DFT (PBE) gives the (111) surface of Mo in Im-3m (9.9 Å film) an electronic DOS in a window of about ±0.2 eV centered on the Fermi energy of 0.737 states/eV per atom.
DFT (PBEsol) gives the neutral N vacancy in GaAlNAs in P3m1 (36-atom cell) a mean outward NN displacement Δr around the defect of -0.158 Å and a maximum displacement of a host atom from its unrelaxed position of 0.914 Å.
PET-OMat-S+D3(BJ) (machine-learned potential) predicts that a sheet of Sn2Ge2S5Se3 has an enthalpy of mixing from the two-dimensional end members Sn$_{4}$S$_{5}$Se$_{3}$ and Ge$_{4}$S$_{5}$Se$_{3}$ of the same structure type of 19.06 meV per atom.
MACE-MPA-0 (machine-learned potential) gives the (100) surface of HInO$_{2}$ in Pmn2$_{1}$ (11.7 Å film) an E$_{surf}$ of 1.18 J m-2.
In the lab, bulk HfO2 (monoclinic, P21/c) shows a smallest direct gap of 5.61 eV (powder, 300 K, diffuse reflectance). HSE06@PBE predicts that the (100) surface of rutile hafnium oxide (4.9 Å film) has a calculated lowest direct band-gap energy E$_{dir}$ of 6.007 eV.
DFT (PBE) predicts that scandium vanadium nitride (ScV$_{4}$N$_{5}$) in P4/mmm (remark: without LO-TO splitting) has a highest optical phonon frequency at Γ of 745 cm-1.
DFT (PBEsol) gives the neutral Y vacancy in Y-Ga compound YGa$_{3}$ in P6$_{3}$/mmc (24-atom cell, Ga-rich) an E$_{form}$ of 0.79 eV.
DFT (PBEsol) predicts that palladium nickel iridium silicide (Pd$_{2}$NiIr$_{5}$Si$_{8}$) in Cm has a mass per unit volume of 10.84 g/cm^3, a mean NN distance of 2.367 Å, an a of 10.81 Å, a lattice parameter b of 6.786 Å, a lattice constant c of 8.117 Å and a lattice parameter β (conventional cell) of 131.5 degrees.
PBE+D3 predicts that ordered Zn$_{0.5}$Cd$_{0.5}$PO$_{3}$ in R3 has an electron effective mass of 1.10 mₑ.
DFT (PBEsol) predicts that the (001) surface of beta-TaNO (7.7 Å film) has an ionization energy of 6.96 eV.
HSEsol predicts that ZnGa2S4 in R-3m has a calculated lowest direct band-gap energy E$_{dir}$ of 2.189 eV.
DFT-LDA gives the (001) surface of titanium monoselenide (TiSe) in Pnma (12.3 Å film) a vacuum work function of 4.18 eV.